Calculated properties

Crystal, Space group, Case, Method, Calculated E_gap [eV], observed
Cs2LiInCl6, P-3m1, +1.5% uniaxial strain along [1-100], vdW-DF-cx, 3.3, -
CrVO4-type InPO4, Cmcm, -, DD-RSH-CAM, 6.9, band gap 4.5 eV (orthorhombic)
LuInW2O8, P-3m1, -, HSE12s, 5.2, -
Cs2PoBrCl5, I4mm, +3% biaxial strain in the (100) plane, DFT-HSE06, 4.0, -
α-cristobalite GeO2, -, "-1.5% (100) biaxial strain, out-of-plane dimension fixed", DFT-HSE06, 5.5, "unstrained GeO2 (rutile, P42/mnm): optical gap 5.35 eV (direct-allowed transition)"
Ta2V3, "Fmmm, no. 69", -, r2SCAN-L, 0.0, -
4H-SnSe2, "P6_3mc, no. 186", -, BEEF-vdW, 0.6, SnSe2 (P-3m1): band gap 1.0 eV
VSiO2, "R-3m, no. 166", -, r2SCAN+rVV10, 0.0, -
AlTaO4, "I4_1md, no. 109", -, MN12-SX, 4.5, -
Mg3Zn2S3Se2, "R3m, no. 160", [1-100] axis strained uniaxially by -2.25%, DFT (LDA), 1.8, -
Sr2AuAs, "Fm-3m, no. 225", -, M06, 1.3, -
Nb4B2SnTe, "P-6m2, no. 187", [11-20] axis strained uniaxially by +1.2%, DFT-HSE06, 0.0, -
In4Se5S, Cm, "+2.4% uniaxial strain along [010], other dimensions held", HSE06+D3(BJ), 1.1, -
KSe, "Immm, no. 71", -, DFT-PBEsol, 0.8, -
Ga3BP4, "R3m, no. 160", 20 GPa, DFT-PBEsol, 0.3, -
Ti2NbAl5, "I4/mmm, no. 139", -, SCAN+rVV10, 0.0, -
CdWN2, "P6_3/mmc, no. 194", -, DFT-HSE06, 0.0, -
L11 PtCu, -, ε_biax = +3% in the (11-20) plane, HSE03, 0.0, -
Y2C electride, -, "+1.5% shear, axes [11-20] and [1-100]", DFT-PBEsol, 0.0, "unstrained Y2C (R-3m): band gap 0 eV (metallic, no gap)"
Cd3Hg2S5, "R3m, no. 160", -, CAM-B3LYP, 3.6, -
chalcopyrite MgSiP2, -, [100] axis strained uniaxially by +1%, DFT-r2SCAN, 1.6, "unstrained MgSiP2 (chalcopyrite, I-42d): band gap 2.34 eV (UV-vis-NIR transmittance)"
Rb2PbZn2S4, "C2/m, no. 12", -, DFT-PBEsol, 1.5, -
Ta2WSiC4, "P3m1, no. 156", ε_biax = +0.8% in the (0001) plane, DFT (LDA), 0.0, -
Ba3Lu2O7, I4/mmm, -, rev-vdW-DF2, 0.0, -
Pt3TeS2Se3, "Cm, no. 8", [010] axis strained uniaxially by -2%, HSE12s, 0.2, -
VTaNb, "I4mm, no. 107", -, DFT-HSE06, 0.0, -
AgPO3, C2/m, -, GW (G₀W₀@HSE06), 2.8, -
Ca2AlNbO6, "I4/m, no. 87", lattice parameters set to Sr2AlNbO6 values, DFT-r2SCAN, 3.7, -
Sn2C3Si3, "R3m, no. 160", -, DFT-PBEsol, 0.0, -
Ti2Ni2Ga, "Cmmm, no. 65", -, DFT-HSE06, 0.0, -
NaKH2, "R3m, no. 160", -, DFT-HSE06, 3.9, -
Ti2GaGe3, "Amm2, no. 38", -, DFT-HSE06, 0.0, -